Calculated properties

- tetragonal Ca₅AuZn₄ intermetallic (P4/mmm): r2SCAN density of states N(E) averaged over approximately EF ± 0.4 eV 0.623 states/eV per atom
- tetragonal barium iridium germanide BaIr₄Ge₆ (I4̄2m): PBEsol density of states N(E) averaged over approximately EF ± 0.4 eV 0.250 states/eV per atom
- rhombohedral titanium silver sulfide Ti₃Ag₃S₈ (R3̄m), neutral native Ti interstitial (Tiᵢ), 28-atom supercell: PBEsol (remark: doubtful: the cells may differ in a second way, such as a distortion that only some of them made, so their differences needn't come from the stated change) density of states N(E) averaged over approximately EF ± 0.4 eV 0.466 states/eV per atom
- tetragonal silver copper manganese selenide AgCu₂MnSe₄ (I4̄2m), Ni atom occupying a Mn lattice site (Ni_Mn), substitution level 1/4: r2SCAN density of states N(E) averaged over approximately EF ± 0.4 eV 0.637 states/eV per atom, degree of spin polarisation around EF 24.61 %, net spin magnetization integrated over the cell 7.941 μ_B, maximum site-projected spin moment 3.857 μ_B
- orthorhombic yttrium palladium sulfide Y₄PdS₂ (Cmcm), neutral Pd vacancy (V_Pd), 28-atom supercell: r2SCAN density of states N(E) averaged over approximately EF ± 0.4 eV 0.682 states/eV per atom
- monoclinic Au₈In intermetallic (C2/m): PBEsol density of states N(E) averaged over approximately EF ± 0.4 eV 0.300 states/eV per atom
- trigonal HfWSi₂C₄ (P3m1): MS0 density of states N(E) averaged over approximately EF ± 0.4 eV 0.327 states/eV per atom
- tetragonal Sc₅CSe₄ (I4/m), P atom occupying a Se lattice site (P_Se), substitution level 1/12: r2SCAN density of states N(E) averaged over approximately EF ± 0.4 eV 0.438 states/eV per atom
- tetragonal Sc₉ZrAl₂ intermetallic (P4/mmm), neutral antisite Al on the Sc sublattice (Al_Sc) (site 1 of 4), 24-atom supercell: r2SCAN density of states N(E) averaged over approximately EF ± 0.4 eV 1.194 states/eV per atom
- tetragonal tantalum nitride Ta₄N₅ (I4/m), Pb atom occupying a Ta lattice site (Pb_Ta), substitution level 1/16: BEEF-vdW density of states N(E) averaged over approximately EF ± 0.4 eV 0.210 states/eV per atom
- trigonal molybdenum phosphide MoP (P3m1), Cd atom occupying a Mo lattice site (Cd_Mo), substitution level 1/18: HSE06 density of states N(E) averaged over approximately EF ± 0.4 eV 0.285 states/eV per atom
- rhombohedral VZrCN (R3̄m): PBEsol density of states N(E) averaged over approximately EF ± 0.4 eV 0.475 states/eV per atom
- D019 WIr3 (P63/mmc), Al substituting for W, 1 in 6: PBEsol density of states N(E) averaged over approximately EF ± 0.4 eV 0.444 states/eV per atom
- tetragonal Ca₄La₂As₃O₂ (I4/mmm): HSE06 (remark: doubtful) density of states N(E) averaged over approximately EF ± 0.4 eV 0.189 states/eV per atom
- Y3ZrRh4 (P4/mmm), neutral Y vacancy (14-fold site), 32-atom cell: HSE06 density of states N(E) averaged over approximately EF ± 0.4 eV 0.414 states/eV per atom
- CoAlSi (F-43m), Ir substituting for Co, 1 in 8: SOGGA density of states N(E) averaged over approximately EF ± 0.4 eV 0.611 states/eV per atom
- θ-MnN (I4/mmm): BEEF-vdW density of states N(E) averaged over approximately EF ± 0.4 eV 0.410 states/eV per atom, maximum site-projected spin moment 3.268 μ_B; vs measured: MnN (theta-MnN, tetragonally distorted NaCl type, I4/mmm): ordered moment 3.3 μB (for Mn, 300 K, neutron powder diffraction)
- AlB2-type ScB₂ (P6/mmm), Ga atom occupying a Sc lattice site (Ga_Sc), doped with 5.56% gallium: r2SCAN+D3(BJ) density of states N(E) averaged over approximately EF ± 0.4 eV 0.257 states/eV per atom
- NbB2 (P-3m1): SG4 density of states N(E) averaged over approximately EF ± 0.4 eV 0.347 states/eV per atom
- rhombohedral Ir₂CuAl₄ intermetallic (R3̄m): r2SCAN density of states N(E) averaged over approximately EF ± 0.4 eV 0.257 states/eV per atom
- trigonal vanadium molybdenum carbide VMoC (P3m1), Re atom occupying a Mo lattice site (Re_Mo), doped with 11.1% rhenium: optB86b-vdW density of states N(E) averaged over approximately EF ± 0.4 eV 0.515 states/eV per atom
- Sc3Co2Si3 (Cmcm), Sb substituting for Si (next to 3 Co, 5 Sc and 1 Si), 1 in 18: PBEsol density of states N(E) averaged over approximately EF ± 0.4 eV 0.670 states/eV per atom
- Y4ZnN3 (P63/mmc), neutral H interstitial, 48-atom cell: HSE06 density of states N(E) averaged over approximately EF ± 0.4 eV 0.298 states/eV per atom
- orthorhombic Mg₄La₂PtPd intermetallic (Amm2): HSE06 density of states N(E) averaged over approximately EF ± 0.4 eV 0.461 states/eV per atom
- tetragonal TiPt₆In intermetallic (P4/mmm): r2SCAN density of states N(E) averaged over approximately EF ± 0.4 eV 0.479 states/eV per atom
- trigonal molybdenum aluminum nitride MoAlN₂ (P3m1), C atom occupying a N lattice site (C_N) (next to 3 Al and 1 Mo), doped with 12.5% carbon: PBEsol density of states N(E) averaged over approximately EF ± 0.4 eV 0.591 states/eV per atom
- orthorhombic yttrium carbide Y₄C₅ (Pbam): HSEsol density of states N(E) averaged over approximately EF ± 0.4 eV 0.271 states/eV per atom
- hexagonal SrPd₂Ga₃ intermetallic (P6/mmm), Zr atom occupying a Sr lattice site (Zr_Sr), doped with 16.7% zirconium: HSE06 density of states N(E) averaged over approximately EF ± 0.4 eV 0.380 states/eV per atom
- tetragonal strontium magnesium palladium antimonide Sr₂MgPd₄Sb₃ (P4̄m2): r2SCAN density of states N(E) averaged over approximately EF ± 0.4 eV 0.402 states/eV per atom
- Hf3Co2Ga4 (P-6), Sn substituting for Ga (9-fold site), 12.5% Sn: r2SCAN+rVV10 density of states N(E) averaged over approximately EF ± 0.4 eV 0.411 states/eV per atom
- orthorhombic tungsten chromium oxide WCrO₄ (Cmmm): r2SCAN (remark: not the ground state) density of states N(E) averaged over approximately EF ± 0.4 eV 0.199 states/eV per atom, degree of spin polarisation around EF 21.09 %, maximum site-projected spin moment 2.573 μ_B
- tetragonal calcium cobalt platinum silicide Ca₂CoPt₃Si₄ (P4̄m2), neutral antisite Co on the Si sublattice (Co_Si) (site 2 of 3), 30-atom supercell: HISS (remark: doubtful: the cells may be in different spin or electronic states, so their differences needn't come from the stated change) density of states N(E) averaged over approximately EF ± 0.4 eV 0.338 states/eV per atom, degree of spin polarisation around EF -0.49 %, net spin magnetization integrated over the cell 8.356 μ_B, maximum site-projected spin moment 2.553 μ_B